Relaxed structures from a DFT study of interstitial W in GaSb (F-43m)

They can include metastable forms and reference structures, such as a clean host or a free molecule. Learned potentials proposed many of the starting structures, and made any amorphous part.

A periodic cell (Ga27Sb27W), relaxed in r2SCAN+rVV10 with forces of up to 0.33 eV/Å left:
55
Lattice="9.157 0 -9.157 0 9.157 -9.157 9.157 9.157 0" pbc="T T T"
Sb 10.682 10.75 -16.741
Sb 13.681 13.768 -16.718
Sb 16.728 16.895 -16.729
Ga 9.042 6.234 -15.15
Ga 9.21 12.304 -15.147
Ga 12.166 15.271 -15.128
Sb 14.184 10.265 -14.183
Sb 10.68 7.705 -13.696
Sb 7.632 10.753 -13.696
Sb 16.71 13.768 -13.691
Sb 13.714 16.87 -13.72
Sb 10.95 13.537 -13.487
Ga 12.716 11.718 -12.722
Ga 9.133 3.097 -12.197
Ga 12.195 6.129 -12.206
Ga 15.121 15.268 -12.171
Ga 9.193 9.283 -12.147
Ga 9.111 15.256 -12.065
Sb 10.935 10.943 -10.943
Sb 13.484 13.54 -10.942
Sb 10.661 4.623 -10.669
Sb 7.626 7.641 -10.716
Sb 13.68 7.711 -10.69
Sb 4.552 10.721 -10.668
Sb 16.729 10.754 -10.688
W 10.582 13.773 -10.621
Sb 10.604 16.929 -10.626
Sb 7.468 13.828 -10.535
Ga 6.076 9.133 -9.216
Ga 12.138 9.289 -9.196
Ga 15.137 12.3 -9.205
Ga 9.075 0.125 -9.083
Ga 12.193 3.094 -9.143
Ga 9.123 6.137 -9.133
Ga 9.121 12.281 -9.131
Ga 12.036 15.247 -9.146
Ga 15.133 6.249 -9.04
Sb 4.561 7.497 -7.763
Sb 7.724 10.617 -7.741
Sb 7.628 4.557 -7.635
Sb 10.704 7.64 -7.636
Sb 13.695 10.742 -7.63
Sb 10.546 13.812 -7.476
Ga 3.024 9.033 -6.257
Ga 6.272 12.252 -6.278
Ga 6.068 0.119 -6.059
Ga 3.017 3.082 -6.098
Ga 6.091 6.065 -6.117
Ga 9.204 9.134 -6.089
Sb 4.553 4.591 -4.559
Sb 7.735 7.499 -4.59
Sb 10.651 10.721 -4.561
Ga 3.024 0.043 -3.037
Ga 6.102 3.094 -3.015
Ga 6.257 9.028 -3.027

A periodic cell (Ga27Sb27W, charge +1, net moment 1 μB), relaxed in r2SCAN+rVV10 with forces of up to 0.33 eV/Å left:
55
Lattice="9.157 0 -9.157 0 9.157 -9.157 9.157 9.157 0" pbc="T T T"
Sb 10.683 10.731 -16.762
Sb 13.713 13.759 -16.758
Sb 16.744 16.845 -16.755
Ga 9.09 6.204 -15.196
Ga 9.144 12.221 -15.21
Ga 12.183 15.249 -15.185
Sb 13.97 10.526 -13.98
Sb 10.695 7.68 -13.716
Sb 7.612 10.686 -13.722
Sb 16.745 13.763 -13.72
Sb 13.694 16.806 -13.706
Sb 10.751 13.634 -13.614
Ga 12.469 11.994 -12.459
Ga 9.14 3.096 -12.207
Ga 12.204 6.115 -12.214
Ga 9.172 9.219 -12.188
Ga 15.18 15.26 -12.189
Ga 9.135 15.321 -12.113
Sb 10.834 10.802 -10.831
Sb 13.61 13.647 -10.758
Sb 10.673 4.607 -10.683
Sb 7.634 7.624 -10.713
Sb 13.708 7.679 -10.709
Sb 4.563 10.718 -10.67
Sb 16.749 10.735 -10.696
Sb 7.516 13.82 -10.665
W 10.619 13.705 -10.632
Sb 10.638 16.915 -10.645
Ga 6.098 9.146 -9.22
Ga 12.19 9.214 -9.174
Ga 15.197 12.222 -9.152
Ga 9.08 0.097 -9.094
Ga 12.195 3.094 -9.148
Ga 9.142 6.116 -9.149
Ga 15.189 6.203 -9.102
Ga 9.107 12.306 -9.12
Ga 12.089 15.304 -9.141
Sb 4.595 7.59 -7.692
Sb 7.696 10.642 -7.716
Sb 7.626 4.558 -7.637
Sb 10.712 7.619 -7.643
Sb 13.715 10.685 -7.615
Sb 10.645 13.806 -7.512
Ga 3.047 9.113 -6.182
Ga 6.222 12.243 -6.23
Ga 6.058 0.017 -6.062
Ga 3.05 3.047 -6.092
Ga 6.102 6.074 -6.118
Ga 9.212 9.149 -6.12
Sb 4.57 4.586 -4.576
Sb 7.68 7.593 -4.62
Sb 10.656 10.713 -4.571
Ga 3.046 0.055 -3.055
Ga 6.094 3.052 -3.058
Ga 6.178 9.11 -3.059

A periodic cell (Ga27Sb27W, charge +2), relaxed in HSE06:
55
Lattice="9.157 0 -9.157 0 9.157 -9.157 9.157 9.157 0" pbc="T T T"
Sb 10.668 10.703 -16.805
Sb 13.817 13.679 -16.822
Sb 16.792 16.817 -16.81
Ga 12.192 9.21 -15.277
Ga 12.25 15.243 -15.215
Sb 10.694 7.628 -13.76
Sb 13.728 10.819 -13.752
W 13.718 13.661 -13.758
Sb 16.804 13.694 -13.818
Sb 13.72 16.883 -13.75
Sb 7.618 10.699 -13.737
Sb 10.64 13.685 -13.667
Ga 9.087 9.084 -12.275
Ga 15.178 15.239 -12.281
Ga 15.259 9.209 -12.214
Ga 12.029 12.197 -12.048
Sb 10.682 4.578 -10.706
Sb 7.586 7.544 -10.726
Sb 13.744 7.623 -10.717
Sb 4.576 10.699 -10.697
Sb 16.785 10.699 -10.687
Sb 7.632 13.709 -10.682
Sb 13.647 13.688 -10.659
Sb 10.66 16.817 -10.68
Sb 10.612 10.499 -10.634
Ga 9.15 0.023 -9.165
Ga 9.138 6.057 -9.176
Ga 6.038 9.085 -9.226
Ga 9.152 12.177 -9.168
Ga 15.267 12.192 -9.161
Ga 12.146 15.294 -9.152
Ga 12.255 9.078 -9.114
Sb 7.691 10.493 -7.709
Sb 7.607 4.578 -7.632
Sb 10.698 7.532 -7.625
Sb 4.552 7.629 -7.619
Sb 13.712 10.695 -7.642
Sb 10.661 13.712 -7.65
Ga 6.284 12.189 -6.284
Ga 6.132 0.036 -6.154
Ga 9.158 15.293 -6.164
Ga 9.141 3.039 -6.133
Ga 3.048 3.064 -6.109
Ga 6.087 6.099 -6.11
Ga 9.208 9.073 -6.062
Sb 4.567 4.586 -4.59
Sb 7.599 7.624 -4.574
Sb 10.669 10.697 -4.603
Ga 6.088 3.066 -3.069
Ga 3.047 6.1 -3.068
Ga 3.001 0.037 -3.026
Ga 9.135 6.135 -3.008
Ga 9.149 12.195 -3.048
Ga 3.029 3.044 -0.014
Ga 6.151 6.135 -0.019

A periodic cell (Ga27Sb27W, charge +2, net moment 2 μB), relaxed in HSE06:
55
Lattice="9.157 0 -9.157 0 9.157 -9.157 9.157 9.157 0" pbc="T T T"
Sb 10.655 10.666 -16.818
Sb 13.762 13.691 -16.773
Sb 16.778 16.791 -16.799
Ga 12.182 9.176 -15.288
Sb 10.689 7.617 -13.753
Sb 16.774 13.698 -13.783
Sb 7.627 10.701 -13.738
Sb 13.726 10.729 -13.749
Sb 10.696 13.696 -13.714
W 13.719 13.746 -13.75
Sb 13.723 16.896 -13.748
Ga 9.118 9.108 -12.268
Ga 15.27 9.175 -12.204
Ga 15.223 15.317 -12.245
Ga 12.102 12.116 -12.108
Sb 10.682 4.562 -10.703
Sb 7.625 7.593 -10.687
Sb 13.736 7.614 -10.71
Sb 4.576 10.7 -10.689
Sb 16.794 10.666 -10.677
Sb 7.625 13.718 -10.69
Sb 13.684 13.694 -10.696
Sb 10.671 16.791 -10.693
Sb 10.614 10.571 -10.643
Ga 9.14 6.033 -9.175
Ga 6.046 9.109 -9.194
Ga 9.148 12.196 -9.169
Ga 15.273 12.177 -9.173
Ga 12.168 15.281 -9.162
Ga 9.146 18.289 -9.168
Ga 12.246 9.111 -9.149
Sb 10.652 7.598 -7.668
Sb 7.675 10.569 -7.703
Sb 7.612 4.563 -7.632
Sb 4.559 7.618 -7.625
Sb 13.713 10.697 -7.649
Sb 10.667 13.717 -7.646
Ga 6.136 0.04 -6.158
Ga 6.216 12.115 -6.209
Ga 9.158 3.023 -6.136
Ga 6.09 6.091 -6.111
Ga 12.212 6.188 -6.102
Ga 9.172 9.108 -6.072
Ga 12.202 12.218 -6.111
Ga 9.151 15.281 -6.144
Sb 4.567 4.578 -4.59
Sb 7.607 7.615 -4.583
Sb 10.663 10.697 -4.601
Ga 6.091 3.062 -3.067
Ga 3.046 6.091 -3.066
Ga 2.997 0.041 -3.022
Ga 9.149 6.12 -3.035
Ga 9.139 12.178 -3.041
Ga 3.023 3.024 0
Ga 6.122 6.119 -0.008

A periodic cell (Ga27Sb27W, charge +1, net moment 3 μB), relaxed in HSE06:
55
Lattice="9.157 0 -9.157 0 9.157 -9.157 9.157 9.157 0" pbc="T T T"
Ga 12.197 12.212 -18.267
Ga 15.277 15.273 -18.265
Sb 10.686 10.661 -16.786
Sb 16.769 16.841 -16.775
Sb 13.764 13.694 -16.711
Ga 9.209 12.213 -15.273
Ga 18.286 15.289 -15.296
Ga 12.321 15.412 -15.158
Sb 16.783 13.711 -13.779
Sb 10.674 7.602 -13.738
Sb 13.731 10.643 -13.742
Sb 7.67 10.753 -13.715
W 13.721 13.56 -13.75
Sb 10.77 13.696 -13.713
Sb 13.74 17.082 -13.726
Ga 15.113 15.308 -12.356
Ga 9.102 9.096 -12.245
Ga 18.279 12.205 -12.187
Ga 9.216 15.273 -12.196
Ga 12.149 12.065 -12.076
Sb 10.684 4.564 -10.679
Sb 7.571 7.551 -10.74
Sb 13.743 7.602 -10.671
Sb 16.779 10.662 -10.689
Sb 13.687 13.711 -10.685
Sb 7.649 13.768 -10.671
Sb 10.696 16.841 -10.694
Sb 10.61 10.569 -10.635
Sb 4.601 10.753 -10.647
Ga 9.142 6.083 -9.174
Ga 6.066 9.096 -9.208
Ga 18.308 9.156 -9.158
Ga 9.151 12.214 -9.162
Ga 15.283 12.207 -9.187
Ga 12.176 15.289 -9.177
Ga 12.242 9.117 -9.127
Sb 7.68 10.568 -7.703
Sb 13.712 10.747 -7.666
Sb 7.64 4.564 -7.629
Sb 4.576 7.603 -7.634
Sb 10.697 7.582 -7.627
Sb 10.661 13.756 -7.649
Ga 6.151 0.159 -6.151
Ga 6.239 12.068 -6.166
Ga 3.041 3.098 -6.112
Ga 6.117 6.09 -6.109
Ga 3.036 9.12 -6.118
Ga 9.195 9.114 -6.079
Sb 4.578 4.594 -4.579
Sb 7.653 7.6 -4.576
Sb 10.646 10.746 -4.601
Ga 3.001 0.158 -3.003
Ga 6.117 3.1 -3.043
Ga 3.048 6.091 -3.043
Ga 6.118 9.12 -3.047

A periodic cell (Ga27Sb27W, charge +1, net moment 1 μB), relaxed in HSE06 with forces of up to 0.12 eV/Å left:
55
Lattice="9.157 0 -9.157 0 9.157 -9.157 9.157 9.157 0" pbc="T T T"
Ga 12.2 12.202 -18.307
Sb 10.682 10.691 -16.791
Sb 13.794 13.721 -16.809
Sb 16.799 16.814 -16.796
Ga 12.21 9.194 -15.26
Ga 9.164 12.2 -15.272
Ga 12.236 15.273 -15.235
Sb 16.806 13.72 -13.78
Sb 10.697 7.629 -13.749
Sb 7.634 10.698 -13.732
Sb 13.74 10.773 -13.734
Sb 10.66 13.725 -13.685
W 13.735 13.764 -13.736
Sb 13.737 16.871 -13.735
Ga 9.129 9.115 -12.247
Ga 15.268 9.191 -12.205
Ga 9.156 15.287 -12.168
Ga 15.235 15.266 -12.233
Ga 12.105 12.193 -12.111
Sb 10.689 4.577 -10.691
Sb 7.614 7.59 -10.698
Sb 13.748 7.628 -10.7
Sb 4.582 10.698 -10.681
Sb 16.792 10.692 -10.679
Sb 7.642 13.728 -10.674
Sb 13.686 13.717 -10.662
Sb 10.675 16.815 -10.672
Sb 10.645 10.584 -10.649
Ga 9.158 0.017 -9.155
Ga 9.155 6.073 -9.16
Ga 6.066 9.116 -9.184
Ga 9.158 12.186 -9.159
Ga 15.272 12.197 -9.158
Ga 6.148 15.287 -9.16
Ga 12.17 15.283 -9.154
Ga 12.245 9.114 -9.133
Sb 7.67 10.583 -7.671
Sb 7.625 4.577 -7.624
Sb 4.564 7.629 -7.616
Sb 10.697 7.584 -7.622
Sb 13.726 10.695 -7.634
Sb 10.671 13.727 -7.641
Ga 6.212 12.189 -6.206
Ga 6.132 0.029 -6.133
Ga 3.051 3.065 -6.106
Ga 6.102 6.101 -6.102
Ga 9.185 9.112 -6.072
Ga 9.157 15.282 -6.142
Sb 4.578 4.58 -4.58
Sb 7.617 7.628 -4.568
Sb 10.679 10.695 -4.589
Ga 6.107 3.064 -3.051
Ga 3.055 6.101 -3.057
Ga 3.023 0.029 -3.026
Ga 9.154 12.196 -3.043

A periodic cell (Ga27Sb27W, charge +3, net moment 3 μB), relaxed in DD-RSH-CAM:
55
Lattice="9.157 0 -9.157 0 9.157 -9.157 9.157 9.157 0" pbc="T T T"
Sb 10.657 10.655 -16.815
Sb 13.722 13.715 -16.787
Sb 16.78 16.785 -16.801
W 13.722 13.686 -13.754
Sb 10.686 7.607 -13.742
Sb 7.613 10.694 -13.74
Sb 13.721 10.671 -13.746
Sb 10.687 13.719 -13.748
Sb 16.769 13.723 -13.742
Sb 13.725 16.79 -13.749
Ga 9.142 9.143 -12.277
Ga 6.158 6.188 -12.151
Ga 12.114 12.123 -12.133
Sb 10.684 4.567 -10.706
Sb 13.723 7.605 -10.707
Sb 4.574 10.691 -10.705
Sb 16.794 10.655 -10.678
Sb 7.612 13.723 -10.703
Sb 13.726 13.713 -10.705
Sb 10.674 16.785 -10.693
Sb 7.679 7.676 -10.631
Sb 10.613 10.609 -10.641
Ga 9.145 6.029 -9.169
Ga 6.035 9.145 -9.168
Ga 12.253 9.143 -9.169
Ga 9.145 12.244 -9.167
Ga 15.285 12.162 -9.162
Ga 12.169 15.277 -9.165
Ga 9.148 18.279 -9.168
Sb 10.611 7.672 -7.707
Sb 7.671 10.611 -7.697
Sb 7.609 4.566 -7.629
Sb 4.57 7.603 -7.63
Sb 13.715 10.688 -7.635
Sb 10.679 13.722 -7.635
Ga 12.133 6.194 -6.184
Ga 3.006 9.136 -6.153
Ga 6.187 12.128 -6.191
Ga 9.149 3.009 -6.147
Ga 6.086 6.079 -6.106
Ga 9.148 9.143 -6.064
Ga 15.284 9.167 -6.147
Ga 12.207 12.212 -6.108
Ga 9.153 15.282 -6.146
Sb 4.566 4.57 -4.592
Sb 7.608 7.607 -4.594
Sb 10.678 10.69 -4.6
Ga 6.085 3.057 -3.073
Ga 3.052 6.078 -3.072
Ga 9.144 6.126 -3.03
Ga 6.131 9.137 -3.026
Ga 12.167 9.165 -3.036
Ga 9.151 12.163 -3.03
Ga 3.009 3.006 -0.014
Ga 6.125 6.123 -0.012

A periodic cell (Ga27Sb27W, charge +1, net moment 1 μB), relaxed in DD-RSH-CAM with forces of up to 0.11 eV/Å left:
55
Lattice="9.157 0 -9.157 0 9.157 -9.157 9.157 9.157 0" pbc="T T T"
Ga 12.216 12.229 -18.285
Ga 15.294 15.277 -18.294
Sb 10.686 10.703 -16.789
Sb 16.799 16.818 -16.794
Sb 13.821 13.701 -16.746
Ga 12.208 9.202 -15.257
Ga 18.297 15.275 -15.288
Ga 12.206 15.283 -15.208
Sb 10.697 7.624 -13.757
Sb 13.77 10.782 -13.768
Sb 16.754 13.707 -13.803
Sb 7.632 10.7 -13.73
Sb 10.635 13.73 -13.685
W 13.724 13.771 -13.734
Sb 13.731 16.883 -13.735
Ga 9.132 9.112 -12.254
Ga 15.262 9.202 -12.208
Ga 18.291 12.221 -12.211
Ga 9.139 15.294 -12.156
Ga 15.2 15.274 -12.214
Ga 12.122 12.213 -12.125
Sb 10.694 4.573 -10.693
Sb 7.621 7.584 -10.707
Sb 13.76 7.622 -10.698
Sb 10.674 10.577 -10.68
Sb 4.578 10.71 -10.673
Sb 16.792 10.699 -10.682
Sb 7.635 13.727 -10.661
Sb 10.671 16.82 -10.67
Sb 13.684 13.726 -10.635
Ga 9.159 0.028 -9.152
Ga 6.117 3.042 -9.155
Ga 9.153 6.068 -9.164
Ga 6.062 9.101 -9.202
Ga 9.189 12.179 -9.187
Ga 12.255 9.114 -9.14
Ga 12.157 15.291 -9.138
Sb 7.723 10.533 -7.722
Sb 7.619 4.579 -7.621
Sb 4.561 7.633 -7.612
Sb 10.704 7.578 -7.639
Sb 13.728 10.698 -7.633
Sb 10.661 13.726 -7.634
Ga 6.261 12.11 -6.243
Ga 6.132 0.034 -6.132
Ga 9.157 3.044 -6.117
Ga 3.049 3.064 -6.104
Ga 6.097 6.103 -6.098
Ga 9.206 9.093 -6.069
Sb 4.577 4.578 -4.578
Sb 7.612 7.633 -4.565
Sb 10.669 10.706 -4.584
Ga 3.058 6.103 -3.056
Ga 3.017 0.043 -3.02
Ga 6.106 3.065 -3.049

A periodic cell (Ga27Sb27W), relaxed in DD-RSH-CAM:
55
Lattice="9.157 0 -9.157 0 9.157 -9.157 9.157 9.157 0" pbc="T T T"
Sb 10.677 10.755 -16.74
Sb 13.679 13.767 -16.714
Sb 16.732 16.888 -16.735
Ga 9.046 6.226 -15.153
Ga 9.214 12.309 -15.14
Ga 12.157 15.26 -15.123
Sb 14.188 10.263 -14.186
Sb 10.675 7.706 -13.689
Sb 7.634 10.75 -13.699
Sb 16.709 13.768 -13.688
Sb 13.716 16.859 -13.721
Sb 10.937 13.543 -13.473
Ga 12.711 11.726 -12.711
Ga 9.134 3.096 -12.198
Ga 12.194 6.13 -12.201
Ga 15.118 15.259 -12.163
Ga 9.2 9.293 -12.14
Ga 9.105 15.263 -12.09
Sb 10.925 10.958 -10.933
Sb 13.471 13.549 -10.928
Sb 10.66 4.622 -10.666
Sb 7.633 7.638 -10.731
Sb 13.676 7.713 -10.683
Sb 4.549 10.721 -10.676
Sb 16.729 10.756 -10.683
W 10.569 13.795 -10.601
Sb 10.602 16.909 -10.627
Sb 7.482 13.834 -10.546
Ga 6.079 9.131 -9.23
Ga 12.133 9.299 -9.202
Ga 15.132 12.304 -9.21
Ga 9.081 0.117 -9.088
Ga 12.195 3.094 -9.142
Ga 9.124 6.14 -9.132
Ga 9.109 12.273 -9.125
Ga 12.062 15.259 -9.136
Ga 15.135 6.239 -9.045
Sb 4.58 7.516 -7.745
Sb 7.714 10.602 -7.734
Sb 7.632 4.545 -7.639
Sb 10.722 7.637 -7.641
Sb 13.698 10.741 -7.633
Sb 10.549 13.817 -7.495
Ga 6.27 12.248 -6.276
Ga 3.02 9.039 -6.248
Ga 6.069 0.111 -6.062
Ga 6.094 6.054 -6.119
Ga 9.216 9.134 -6.097
Ga 12.17 12.24 -6.106
Sb 4.551 4.587 -4.559
Sb 7.722 7.516 -4.61
Sb 10.657 10.719 -4.559
Ga 3.022 0.027 -3.036
Ga 6.107 3.093 -3.016
Ga 6.251 9.03 -3.024

A periodic cell (Ga27Sb27W, charge -1, net moment 1 μB), relaxed in DD-RSH-CAM with forces of up to 0.18 eV/Å left:
55
Lattice="9.157 0 -9.157 0 9.157 -9.157 9.157 9.157 0" pbc="T T T"
Sb 10.679 10.768 -16.725
Sb 13.676 13.79 -16.712
Sb 16.727 16.913 -16.727
Ga 9.047 6.232 -15.158
Ga 9.214 12.31 -15.117
Ga 12.134 15.242 -15.103
Sb 14.237 10.218 -14.234
Sb 10.662 7.718 -13.688
Sb 7.638 10.738 -13.688
Sb 16.708 13.789 -13.679
Sb 13.702 16.856 -13.711
Sb 10.963 13.495 -13.452
Ga 12.734 11.642 -12.742
Ga 9.13 3.108 -12.192
Ga 12.201 6.147 -12.204
Ga 9.217 9.305 -12.107
Ga 15.098 15.246 -12.146
Ga 9.139 15.255 -12.094
Sb 13.457 13.499 -10.96
Sb 10.935 11.001 -10.936
Sb 10.659 4.641 -10.661
Sb 7.625 7.634 -10.74
Sb 13.682 7.725 -10.669
Sb 4.551 10.731 -10.675
Sb 16.719 10.769 -10.678
Sb 7.499 13.839 -10.553
W 10.588 13.756 -10.627
Sb 10.596 16.928 -10.625
Ga 6.077 9.13 -9.226
Ga 12.097 9.302 -9.22
Ga 15.11 12.305 -9.211
Ga 12.054 15.245 -9.172
Ga 9.081 0.139 -9.083
Ga 12.196 3.105 -9.136
Ga 9.113 6.149 -9.118
Ga 9.116 12.259 -9.13
Ga 15.148 6.243 -9.047
Sb 4.571 7.504 -7.763
Sb 7.701 10.614 -7.722
Sb 7.63 4.532 -7.635
Sb 10.732 7.634 -7.628
Sb 13.682 10.731 -7.641
Sb 10.55 13.825 -7.508
Ga 3.023 9.029 -6.256
Ga 6.263 12.268 -6.267
Ga 6.051 0.117 -6.052
Ga 6.096 6.062 -6.122
Ga 9.211 9.135 -6.097
Ga 12.164 12.249 -6.118
Sb 4.55 4.588 -4.561
Sb 7.735 7.511 -4.603
Sb 10.655 10.733 -4.561
Ga 3.015 0.041 -3.032
Ga 6.115 3.1 -3.014
Ga 6.259 9.025 -3.023

A periodic cell (Ga27Sb27W, charge +4), relaxed in DD-RSH-CAM:
55
Lattice="9.157 0 -9.157 0 9.157 -9.157 9.157 9.157 0" pbc="T T T"
Sb 10.771 10.697 -16.762
Sb 13.77 13.687 -16.813
Sb 16.8 16.727 -16.804
Sb 13.788 10.627 -13.786
Sb 16.809 13.694 -13.767
Sb 13.828 16.747 -13.841
Sb 10.713 7.587 -13.735
Sb 7.687 10.697 -13.672
Sb 10.736 13.665 -13.709
Ga 6.218 6.117 -12.227
Ga 9.195 9.094 -12.234
Ga 12.234 12.009 -12.218
W 12.228 15.286 -12.22
Ga 12.226 18.304 -12.22
Sb 16.766 10.69 -10.772
Sb 10.703 4.559 -10.704
Sb 7.65 7.644 -10.662
Sb 13.738 7.583 -10.715
Sb 4.599 10.642 -10.69
Sb 10.668 10.626 -10.662
Sb 7.635 13.687 -10.68
Sb 13.718 13.653 -10.73
Sb 10.597 16.744 -10.63
Ga 9.201 6.086 -9.2
Ga 12.241 9.09 -9.194
Ga 6.139 9.173 -9.155
Ga 9.175 12.191 -9.171
Ga 6.221 2.999 -9.064
Ga 3.06 6.126 -9.071
Ga 9.038 0.196 -9.024
Sb 10.668 7.639 -7.65
Sb 13.675 10.689 -7.679
Sb 7.65 4.648 -7.639
Sb 4.628 7.65 -7.641
Sb 7.654 10.695 -7.645
Sb 10.68 13.699 -7.641
Ga 6.267 0.199 -6.254
Ga 9.09 3.011 -6.202
Ga 12.243 6.113 -6.226
Ga 3.065 3.049 -6.087
Ga 0.032 6.101 -6.098
Ga 6.086 6.085 -6.093
Ga 3.054 9.098 -6.095
Ga 9.163 9.165 -6.135
Ga 6.127 12.188 -6.123
Sb 4.587 4.558 -4.588
Sb 7.64 7.641 -4.634
Sb 10.693 10.642 -4.599
Ga 0.047 3.046 -3.065
Ga 6.084 3.044 -3.067
Ga 3.067 6.058 -3.067
Ga 9.059 6.113 -3.058
Ga 6.1 9.091 -3.057
Ga 3.065 3.045 -0.048
Ga 6.102 6.093 -0.034

A periodic cell (Ga27Sb27W, charge +2), relaxed in DD-RSH-CAM:
55
Lattice="9.157 0 -9.157 0 9.157 -9.157 9.157 9.157 0" pbc="T T T"
Sb 10.668 10.702 -16.806
Sb 13.813 13.682 -16.816
Sb 16.791 16.817 -16.808
Ga 12.195 9.216 -15.274
Ga 12.247 15.245 -15.219
Sb 10.697 7.63 -13.762
Sb 13.728 10.821 -13.752
W 13.719 13.657 -13.757
Sb 16.799 13.698 -13.814
Sb 13.72 16.879 -13.751
Sb 7.617 10.702 -13.739
Sb 10.646 13.689 -13.67
Ga 9.083 9.082 -12.278
Ga 15.181 15.242 -12.277
Ga 15.256 9.214 -12.217
Ga 18.303 12.199 -12.206
Ga 12.028 12.19 -12.047
Sb 10.683 4.576 -10.707
Sb 7.588 7.542 -10.723
Sb 13.746 7.623 -10.719
Sb 4.574 10.702 -10.697
Sb 16.785 10.698 -10.687
Sb 7.632 13.71 -10.681
Sb 13.65 13.691 -10.665
Sb 10.661 16.816 -10.682
Sb 10.608 10.487 -10.631
Ga 9.15 0.021 -9.166
Ga 12.187 3.047 -9.167
Ga 9.137 6.056 -9.177
Ga 6.035 9.084 -9.229
Ga 9.152 12.177 -9.168
Ga 15.266 12.194 -9.165
Ga 12.15 15.293 -9.154
Ga 12.258 9.076 -9.11
Sb 7.695 10.482 -7.712
Sb 7.607 4.576 -7.631
Sb 10.695 7.529 -7.628
Sb 4.55 7.63 -7.616
Sb 13.713 10.698 -7.642
Sb 10.661 13.713 -7.65
Ga 6.286 12.182 -6.285
Ga 6.13 0.035 -6.152
Ga 9.157 15.293 -6.16
Ga 9.145 3.042 -6.132
Ga 3.048 3.066 -6.109
Ga 6.088 6.101 -6.111
Ga 9.213 9.071 -6.059
Sb 4.567 4.588 -4.59
Sb 7.596 7.625 -4.573
Sb 10.669 10.7 -4.601
Ga 6.088 3.068 -3.069
Ga 3.047 6.101 -3.068
Ga 3.003 0.037 -3.029
Ga 9.136 6.135 -3.011
Ga 6.147 6.134 -0.016

A periodic cell (Ga27Sb27W, charge +2, net moment 2 μB), relaxed in DD-RSH-CAM:
55
Lattice="9.157 0 -9.157 0 9.157 -9.157 9.157 9.157 0" pbc="T T T"
Sb 10.655 10.667 -16.817
Sb 13.76 13.69 -16.765
Sb 16.778 16.792 -16.799
Ga 12.184 9.181 -15.285
Sb 10.689 7.617 -13.756
Sb 16.77 13.7 -13.78
Sb 7.625 10.704 -13.739
Sb 13.726 10.74 -13.749
Sb 10.703 13.695 -13.717
W 13.72 13.742 -13.749
Sb 13.721 16.891 -13.749
Ga 9.114 9.106 -12.274
Ga 15.268 9.179 -12.207
Ga 15.228 15.321 -12.239
Ga 12.095 12.108 -12.1
Sb 10.685 4.563 -10.705
Sb 7.628 7.595 -10.683
Sb 13.74 7.613 -10.71
Sb 4.576 10.703 -10.691
Sb 16.794 10.667 -10.677
Sb 7.627 13.719 -10.688
Sb 13.686 13.694 -10.701
Sb 10.671 16.792 -10.693
Sb 10.609 10.559 -10.639
Ga 12.181 3.027 -9.155
Ga 9.138 6.028 -9.176
Ga 6.04 9.107 -9.197
Ga 9.148 12.193 -9.169
Ga 15.272 12.179 -9.174
Ga 6.121 15.272 -9.159
Ga 12.169 15.279 -9.165
Ga 12.252 9.108 -9.147
Sb 10.647 7.6 -7.675
Sb 7.679 10.558 -7.707
Sb 7.609 4.563 -7.63
Sb 4.555 7.617 -7.624
Sb 13.713 10.699 -7.647
Sb 10.665 13.718 -7.648
Ga 6.135 0.039 -6.157
Ga 6.226 12.107 -6.214
Ga 9.159 3.027 -6.135
Ga 6.091 6.094 -6.111
Ga 12.205 6.193 -6.109
Ga 9.174 9.105 -6.068
Ga 12.202 12.221 -6.111
Ga 9.148 15.279 -6.143
Sb 4.567 4.581 -4.59
Sb 7.607 7.614 -4.579
Sb 10.665 10.7 -4.601
Ga 6.091 3.067 -3.067
Ga 3.047 6.094 -3.066
Ga 2.998 0.04 -3.023
Ga 9.153 6.116 -3.037
Ga 9.138 12.18 -3.042
Ga 9.146 9.134 -0.011

A periodic cell (Ga27Sb27W, charge +1, net moment 3 μB), relaxed in DD-RSH-CAM:
55
Lattice="9.157 0 -9.157 0 9.157 -9.157 9.157 9.157 0" pbc="T T T"
Ga 12.196 12.215 -18.263
Ga 15.273 15.269 -18.262
Sb 10.686 10.657 -16.786
Sb 16.766 16.839 -16.773
Sb 13.763 13.693 -16.702
Ga 9.214 12.216 -15.274
Ga 18.284 15.287 -15.293
Ga 12.319 15.42 -15.161
Sb 16.776 13.713 -13.778
Sb 10.675 7.601 -13.738
Sb 13.731 10.647 -13.742
Sb 7.673 10.758 -13.713
W 13.722 13.565 -13.748
Sb 10.779 13.695 -13.714
Sb 13.741 17.09 -13.725
Ga 15.117 15.316 -12.352
Ga 9.099 9.092 -12.246
Ga 18.276 12.207 -12.187
Ga 9.22 15.269 -12.2
Ga 12.146 12.057 -12.073
Sb 10.685 4.563 -10.679
Sb 7.573 7.548 -10.738
Sb 13.743 7.601 -10.671
Sb 16.777 10.659 -10.69
Sb 13.689 13.713 -10.692
Sb 7.65 13.772 -10.671
Sb 10.697 16.839 -10.696
Sb 10.603 10.56 -10.63
Sb 4.603 10.757 -10.644
Ga 9.141 6.081 -9.175
Ga 6.066 9.093 -9.211
Ga 9.151 12.215 -9.162
Ga 15.283 12.209 -9.191
Ga 12.179 15.287 -9.179
Ga 12.243 9.115 -9.126
Sb 7.685 10.559 -7.71
Sb 13.71 10.751 -7.669
Sb 7.639 4.563 -7.628
Sb 4.576 7.602 -7.633
Sb 10.694 7.58 -7.63
Sb 10.661 13.758 -7.65
Ga 6.153 0.165 -6.153
Ga 6.243 12.06 -6.17
Ga 3.041 3.1 -6.112
Ga 6.118 6.09 -6.109
Ga 3.037 9.12 -6.115
Ga 9.197 9.112 -6.08
Sb 4.578 4.595 -4.579
Sb 7.654 7.598 -4.576
Sb 10.643 10.749 -4.603
Ga 6.116 9.119 -3.051
Ga 2.999 0.164 -3
Ga 6.117 3.103 -3.043
Ga 3.048 6.091 -3.042
Ga 9.15 9.153 -0.001
